DFT results

* orthorhombic RbPSe6 (Pca2_1, no. 29): revPBE (remark: it relaxed far from the starting structure) lattice constant a 12.907 Å, lattice constant b 8.635 Å, lattice constant c 12.809 Å [experiment: a = 11.776, b = 6.858, c = 11.46 Å (293 K, diffraction, on the paper's own axes)]
* InBr (Cmcm): r²SCANh formation energy -0.78 eV per atom [experiment: formation enthalpy = -175.3 kJ/mol (298.15 K)]
* Ba3Tb2P4S16 (Pbcn): GGA-PBE lattice constant a 19.420 Å, lattice constant b 10.441 Å, lattice constant c 12.808 Å [experiment: a = 19.113, b = 10.261, c = 12.616 Å (293 K, diffraction, on the paper's own axes)]
* olivine lithium ferrophosphate: PBE+U static dielectric constant 9.7
* Cs2NaBiCl6 (Fm-3m): revPBE volume 36.5 Å³ per atom [experiment: volume = 31.87 Å³/atom (298 K, diffraction)]
* titanite-type CaSi2O5: DFT-LDA elastic constant C33 378 GPa, elastic constant C44 24.5 GPa, elastic constant C66 94.3 GPa
* trigonal SrBi2O6 (P-31m, no. 162): HSE06 hybrid DFT volume 16.0 Å³ per atom [experiment: volume = 15.77 Å³/atom (diffraction)]
* trigonal MnBr2 (manganese dibromide) (P-3m1, no. 164): SCAN formation energy -1.15 eV per atom [experiment: formation enthalpy = -384.9 kJ/mol (hexagonal, 298 K)]
* hexagonal Sc5Sn3 (P6_3/mcm, no. 193): revPBE formation energy -0.66 eV per atom
* chalcopyrite cadmium tin diarsenide (I-42d, no. 122): r²SCAN+D3 isotropic shear modulus 25.8 GPa, isotropic Young's modulus 67.3 GPa, isotropic Poisson's ratio 0.305, elastic constant C11 79.8 GPa, elastic constant C12 46.4 GPa, elastic constant C13 47.0 GPa [experiment: Young's modulus = 75 GPa]
* B1 silver(I) chloride: GGA-PBEsol longitudinal speed of sound 3.37 km/s, transverse speed of sound 1.15 km/s, Debye temperature 138 K [experiment: longitudinal speed of sound = 3.114 km/s (rock salt, 295 K, Hill average of single-crystal elastic constants, ultrasonic pulse), transverse speed of sound = 1.194 km/s (rock salt, 293 K, Hill average of single-crystal constants, ultrasonic pulse), Debye temperature = 183 K (298 K, calorimetric, room temperature fit)]
* Cd2SiO4 (Fddd): HSEsol, Reuss's bound, as under hydrostatic pressure bulk modulus 128 GPa [experiment: bulk modulus = 119.5 GPa (by diffraction, on a single crystal)]
* 3R-indium(II) selenide: vdW-DF3-opt2 formation energy -0.48 eV per atom [experiment: formation enthalpy = -118 kJ/mol, or -0.611 eV per atom (at 298 K)]
* LaNi12B6 (Cmc21): revTPSS net magnetic moment 0.00 μB per atom
* BeBr2 (Ibam): revPBE+D3 volume 25.5 Å³ per atom [experiment: volume = 26.77 Å³/atom (diffraction)]
* perovskite potassium trifluoronickelate: revPBE+D3 spin moment of Ni 1.57 μB [experiment: ordered moment = 2.2 μB (cubic, for Ni, 4.2 K)]